Simulation summary

Formula & Symmetry & Case & Method & Remark & Result & experiment \\
\hline
Ta4W5 & P-3m1, #164 & - & DFT (r2SCAN) & without LO-TO splitting & highest Γ-point phonon frequency 200 cm⁻¹ & - \\
Ag2HgGeS2Se2 & Fmm2, #42 & - & DFT (r2SCAN) & doubtful: the gap is so narrow that the bands may be inverted & average electron effective mass 0.05 m0 & - \\
ZrSn2O6 & P-31m, #162 & - & Hartree-Fock & - & calculated bandgap energy 13.92 eV & - \\
rhombohedral strontium uranate & - & - & DFT (r2SCAN) & - & low-frequency dielectric constant 19.3 & - \\
MgPt2Al & I4/mmm, #139 & - & hybrid DFT (HSE06) & - & V/N 14.7 Å^3/atom & - \\
γ-nickel orthosilicate & - & +0.8% biaxial strain in the (110) plane & TASK & - & magnetic moment per atom 0.57 μB per atom & - \\
In2N & R-3m, #166 & - & r2SCAN+SOC & - & V/N 17.3 Å^3/atom & - \\
TaTi3C2N2 & P-6m2, #187 & - & DFT (PBEsol) & without LO-TO splitting & highest Γ-point phonon frequency 757 cm⁻¹ & - \\
K2NaH2F & Cmcm, #63 & - & hybrid DFT (HSE06) & - & calculated bandgap energy 4.67 eV & - \\
Y3As2Se & C2/m, #12 & - & DFT (PBEsol) & - & V/N 23.5 Å^3/atom & - \\
3R-tungsten diselenide & - & +1% biaxial strain in the (0001) plane & optB88-vdW & - & elastic strain energy 2.632 meV atom⁻¹; average in-plane normal stress (+ tensile, − compressive) 1.936 GPa & - \\
ordered Zn0.75Cd0.25Se & Amm2, #38 & - & hybrid DFT (HSE06) & - & calculated bandgap energy 2.08 eV & Zn0.75Cd0.25Se (alloy, F-43m): band gap = 2.46 eV (film, 15 K, photoluminescence) \\
SrAl2O4 (strontium aluminate) & C2, #5 & -1.5% biaxial strain in the (010) plane & DFT (PBEsol) & - & V/N 13.5 Å^3/atom & unstrained SrAl2O4 (P21): volume = 13.71 Å³/atom (diffraction) \\
Hf4PdGa & I422, #97 & - & HISS & - & V/N 19.8 Å^3/atom & - \\
K2CdSnCl6 & R-3, #148 & - & DFT (PBEsol) & - & formation energy per atom -1.47 eV atom⁻¹ & - \\
CaOsRuO6 & P312 & - & DFT (r2SCAN) & doubtful & magnetic moment per atom 0.00 μB per atom & - \\